DFT results

Compound & Symmetry & System & Theory & Remark & Magnetization M [μB/atom] & lab value \\
\hline
Sr₂HfRuO₆ (strontium hafnium ruthenium oxide) & I4/m, #87 & +1.2% [110] uniaxial strain & revPBE & - & 0.2 & - \\
Ti2MnFe & P4/mmm & +1.5% biaxial strain in the (001) plane & r2SCAN meta-GGA & doubtful & 0.3 & - \\
Ti$_3$Co$_3$Ge$_2$Si & P-62m, hexagonal & - & LAK & - & 0.3 & - \\
Na$_2$CoRuO$_4$ & C2/m, monoclinic & +2.4% biaxial strain in the (100) plane & HSE06 hybrid DFT & - & 0.6 & - \\
Heusler Co$_2$FeIn & Fm-3m, cubic & - & revPBE & - & 1.3 & - \\
Rb$_4$K$_2$Mn$_2$O$_5$ & P4$_2$/mnm, tetragonal & - & PBE+U & - & 0.0 & - \\
PtCoNi$_6$ & P4/mmm, tetragonal & - & DFT (PBE) & - & 0.7 & - \\
VPtS$_2$Se$_2$ & P3m1, trigonal & - & DFT-LDA & - & 0.2 & - \\
AgMn$_2$InTe$_4$ & I-42m, tetragonal & - & DFT (PBEsol) & - & 0.0 & - \\
LiMgZnMn$_3$O$_8$ & R3m, rhombohedral & -1.5% biaxial strain in the (0001) plane & DFT (PBEsol) & - & 0.6 & - \\
W2TiReS8 & P3m1 & +1% uniaxial strain along [11-20] & PBE+D3(BJ) & - & 0.0 & - \\
TiCo$_2$Al & P4/mmm, tetragonal & +2% biaxial strain in the (001) plane & LAK & doubtful & 0.3 & unstrained TiCo2Al (Fm-3m): saturation moment per atom = 0.177 μB (at 4.2 or 5 K) \\
ScFeCl6 & - & sheet, +2% biaxial strain in its plane & PW91 & - & 0.6 & - \\
Cr$_3$Se$_4$ & - & 2D form & DFT (PBEsol) & - & 1.4 & - \\
CeNiAs & P6$_3$/mmc, hexagonal & - & DFT (PBEsol) & - & 0.3 & - \\
MnFe$_2$O$_3$ & Cmmm, orthorhombic & - & PBE+U & - & 0.0 & - \\
MnWP$_2$ & P-6m2, hexagonal & at 3 GPa & DFT-LDA & - & 0.0 & - \\
MnTiO3 & R3c & at 8 GPa & HSEsol & - & 0.0 & - \\
cubic perovskite barium ruthenium trioxide & - & - & DFT (PBE) & - & 0.4 & saturation moment per atom = 0.16 μB (3C cubic perovskite) \\
Co$_2$AgCu$_2$ & R-3m, rhombohedral & - & DFT-LDA & - & 0.6 & - \\
TbLaTe$_6$ & - & 2D form & r2SCAN meta-GGA & - & 0.7 & - \\
RbFeH$_4$ & P4/mmm, tetragonal & - & r2SCAN meta-GGA & not the ground state & 0.0 & - \\
CrNbO4 & Cmmm & on the lattice of VNbO4 & HSE06 hybrid DFT & - & 0.5 & - \\
LuFe$_6$Ge$_3$Si$_3$ & P-6m2, hexagonal & +2.4% uniaxial strain along [0001] & DFT (PBEsol) & - & 0.6 & - \\
LaMnFeGe$_2$ & I-4m2, tetragonal & +3% uniaxial strain along [110] & DFT (PBE) & doubtful & 0.4 & - \\
Li2WNi3O8 & P63mc & - & r2SCAN meta-GGA & - & 0.3 & - \\
CoNiIn & P3m1, trigonal & +2% biaxial strain in the (0001) plane & LAK & - & 0.6 & - \\
GdNi3Si2 & Imma & - & PBE+U & - & 1.2 & - \\
RbVRe2O8 & P-3m1 & - & PBE+U & - & 0.2 & - \\
elemental iron & Im-3m, cubic & started as bcc & DFT (PBEsol) & - & 2.2 & saturation moment per atom = 2.2 μB (bcc, 0 K) \\
vanadium oxymonochloride & - & 2D form & AM05 & - & 0.7 & - \\
TiVP2S6 & - & sheet, +1.6% biaxial strain in its plane & DFT-LDA & - & 0.1 & - \\